Computed values

NaBrF$_{2}$ in No. 166 | PBEsol+SOC | computed bandgap: 1.33 eV
C$_{6}$H$_{3}$I$_{3}$ in No. 19, at 6 GPa | HSE06+D3 | lowest optical-branch frequency at the BZ center (negative for an imaginary mode): 36.14 1/cm
SnH$_{3}$BrClF in No. 62 | r²SCAN+rVV10 | harmonic average of the effective mass of holes over crystal directions: 2.889 m_e
Y$_{4}$CuAg$_{2}$In in No. 166 | vdW-DF-C09 (remark: doubtful: it includes the strain energy of another functional's geometry) | formation energy: -0.36 eV/atom
AgBiOSe in P4/nmm | MGGAC | effective mass of electrons: 0.22 m_e
Ta2TiSi2C5 in P3m1, P3m1 order with 10% unlike pairs | GGA-PBEsol | formation energy: -0.03 eV/atom
LaLiCu$_{2}$Ni$_{2}$ in No. 164 | GGA-PBEsol | N(E) within ~0.2 eV of E$_{F}$: 0.513 states/eV per atom
W$_{4}$GaGeC$_{2}$ in No. 187 | TM (remark: doubtful: it includes the strain energy of another functional's geometry) | formation energy: 0.05 eV/atom
CsLiZrF$_{6}$ in No. 149, (0001) in-plane biaxial strain of -1.5% | vdW-DF-cx | computed E$_{g}$ (direct): 7.032 eV
MnCoGe in P63/mmc, -0.75% uniaxial strain along [11-20] | HSE | N(E) within ~0.2 eV of E$_{F}$: 0.288 states/eV per atom | near-E$_{F}$ spin polarization: -17.31 % | largest single-site spin moment (m$_{max}$): 3.960 Bohr magnetons; vs expt.: MnCoGe (hexagonal Ni2In-type, P63/mmc): ordered moment 2.4 μB (for Mn, NMR)
NbMoSe$_{4}$ in No. 164 | GFN1-xTB (tight binding) (remark: doubtful: it relaxed to a cell whose proportions differ from the given one's by over 8%) | V/N: 18.7 Å^3/atom
LaZrN$_{2}$ in No. 166 | SevenNet-l3i5 (machine-learned potential) | V/N: 14.9 Å^3/atom
hexagonal ReTa3S8 in P-6m2, No. 187, under biaxial strain of +4.5% in the (0001) plane | rev-vdW-DF2 | N(E) within ~0.4 eV of E$_{F}$: 0.632 states/eV per atom | energy difference ΔE with respect to the unstrained lattice: 57.10 meV/atom | mean in-plane stress σ$_{∥}$ (positive = tensile): 10.16 GPa
Fe$_{2}$GaC in No. 187 | GGA-PBEsol | total magnetic moment per atom: 0.00 μB per atom
Y$_{3}$Sc$_{3}$Ga$_{2}$N$_{8}$ in No. 160 | PET-OMat-S (machine-learned potential) | second-order elastic constant C$_{44}$: 74.27 GPa | Poisson's ratio (Hill): 0.315 | aggregate compressional wave velocity V$_{P}$: 7.030 km s⁻¹ | speed of sound (shear waves, polycrystal): 3.653 km s⁻¹ | elastic Debye temperature θ$_{D}$: 527.8 K
Hf$_{5}$Os$_{4}$Co in No. 123 | PBEsol+SOC | N(E) within ~0.2 eV of E$_{F}$: 0.390 states/eV per atom